LiEu3SiO4Cl3 (Pmna): theory against experiment

Volume: calculated: r²SCAN 18.49 Å³/atom | experiment: 18.88 Å³/atom (diffraction)